{"compound": "ordered AlAs0.25P0.75", "space_group": "No. 215", "method": "PET-MAD-S 1.6 (machine-learned potential)", "bulk modulus K [GPa]": 76}
{"compound": "orthorhombic magnesium silicon nitride", "space_group": "No. 33", "method": "PBE", "unit cell dimension a [angstrom]": 5.321, "cell parameter along the b axis [angstrom]": 6.506, "cell length c [angstrom]": 5.038, "crystal density [g/cm3]": 3.063, "average nearest-neighbour interatomic distance [angstrom]": 1.840, "minimum atomic pair distance r_min [angstrom]": 1.752, "experimental value": "a = 5.282, b = 6.459, c = 4.986 Å (293 K, powder XRD, on the paper's own axes), density 3140 kg/m³ (ceramic, 300 K)"}
{"compound": "Sr4Al3GaSi4H4", "space_group": "P3m1", "method": "PET-OMat-S (machine-learned potential)", "heat of formation [eV atom⁻¹]": -0.43}
{"compound": "MgCu2ZrC2 (magnesium copper zirconium carbide)", "space_group": "No. 123", "system": "nitrogen substitutional on carbon (NC), with 12.5% nitrogen", "method": "optB88-vdW", "mean density of states in a window of roughly ±0.4 eV centred on E_F [states/eV per atom]": 0.457}
{"compound": "SiO2 (silicon dioxide)", "system": "thin (0001)-oriented layer, ca. 7 Å thick, outermost oxygen exchanged for selenium", "method": "HSE06@PBE", "calculated minimum direct band gap [eV]": 3.528}
{"compound": "AsP", "space_group": "No. 160", "system": "(11-20) surface plane, 12.7 Å thick film", "method": "PBE+D3(BJ)", "remark": "doubtful: the gap is so narrow that the bands may be crossed or inverted", "calculated E_gap [eV]": 0.10, "experimental value": "bulk AsP (alloy, Cmce): band gap 0.23 eV (FTIR absorption)"}
{"compound": "α-germanium monoselenide", "space_group": "No. 62", "system": "atomically thin sheet, 1-layer-thick film", "method": "PBE", "ionization energy [eV]": 4.48, "experimental value": "GeSe (orthorhombic layered, Pnma): ionisation energy 5.48 eV (XPS)"}
{"compound": "ordered AlP0.5As0.25Sb0.25", "space_group": "No. 8", "system": "(010) surface plane, 6.1 Å thick film", "method": "r²SCAN+rVV10", "ionization energy [eV]": 5.49}
{"compound": "ordered Hf0.5Zr0.5N", "space_group": "No. 129", "system": "neutral hafnium antisite on the zirconium site (HfZr), 32-atom supercell", "method": "PBEsol", "mean radial displacement of the defect's first coordination shell (positive outward) [angstrom]": -0.032, "maximum atomic displacement in the host lattice [angstrom]": 0.037}
{"compound": "ordered Sb2Se1.5Te1.5", "space_group": "No. 2", "system": "phosphorus substitutional on tellurium (PTe) (3-fold site), on 1 of 9 sublattice sites", "method": "r2SCAN", "remark": "doubtful: it includes the strain energy of another functional's geometry", "substitution energy [eV]": 1.03}
{"compound": "ordered LiZnAs0.75P0.25", "space_group": "No. 215", "method": "r2SCAN", "bulk modulus K [GPa]": 63}
{"compound": "WSTe", "space_group": "No. 160", "system": "atomically thin sheet, thickness of 2 layers", "method": "LDA", "remark": "doubtful: the gap is so narrow that the bands may be crossed or inverted", "calculated E_gap [eV]": 0.13}
{"compound": "ilmenite LN", "system": "(0001) surface plane, 9.4 Å thick film", "method": "optB88-vdW", "E_vac − E_CBM [eV]": 2.96, "experimental value": "LiNbO3 (R3c): electron affinity 1.5 eV"}
{"compound": "ordered MoS1.5Se0.5", "space_group": "No. 156", "system": "neutral sulfur antisite on the selenium site (SSe), 24-atom supercell", "method": "HSEsol", "calculated widest band gap in the vicinity of the Fermi level [eV]": 1.244, "calculated energy gap between occupied and unoccupied states [eV]": 1.244, "experimental value": "MoS1.5Se0.5 (alloy, P63/mmc): optical gap 1.79 eV (1 layer, photoluminescence)"}
{"compound": "CaSnO3", "space_group": "R-3", "method": "r²SCAN+rVV10", "heat of formation [eV atom⁻¹]": -2.62}
{"compound": "theta-Al2O3", "space_group": "C2/m", "method": "HSEsol", "calculated minimum direct band gap [eV]": 6.423, "experimental value": "Al2O3 (α, R-3c): band gap 8.8 eV (300 K)"}
{"compound": "ordered Ba0.5Sr0.5Bi2O4", "system": "atomically thin sheet", "method": "SevenNet-l3i5 (machine-learned potential)", "E_mix (reference: SrBi2O4 and BaBi2O4 sheets of the same type) [meV per atom]": 3.629}
{"compound": "Ti3Ta2Si3", "space_group": "Ama2", "system": "neutral Ti-on-Ta antisite (15-fold site), 32-atom cell", "method": "r2SCAN", "mean density of states in a window of roughly ±0.4 eV centred on E_F [states/eV per atom]": 0.687}
{"compound": "L12 FePt3", "method": "revPBE", "maximum local spin moment [μ_B]": 3.308, "experimental value": "ordered moment 3.3 μB (for Fe)"}
{"compound": "Ta2Si", "space_group": "I4/mcm", "system": "neutral H interstitial, 24-atom cell, Ta-rich", "method": "PET-MAD-S 1.6 (machine-learned potential)", "formation energy [eV]": 0.19}
{"compound": "wurtzite indium(III) nitride", "space_group": "No. 186", "system": "(10-10) surface plane, 9.3 Å thick film", "method": "PBE", "ionization energy [eV]": 5.14}
{"compound": "L10 AuAg", "space_group": "P4/mmm", "system": "(101) surface, 9.6 Å film", "method": "PBEsol", "remark": "doubtful: it includes the strain energy of another functional's geometry", "surface energy [J m⁻²]": 1.06}
{"compound": "beta-PbO", "space_group": "Pbcm", "system": "sheet, 1 layer", "method": "rev-vdW-DF2", "energy of cleavage [J m⁻²]": 0.29}
{"compound": "GeSi4C", "space_group": "No. 156", "system": "neutral oxygen interstitial (O_i), 24-site supercell, all Δμ = 0 relative to the elemental phases", "method": "MACE-MPA-0 (machine-learned potential)", "formation energy [eV]": -2.33}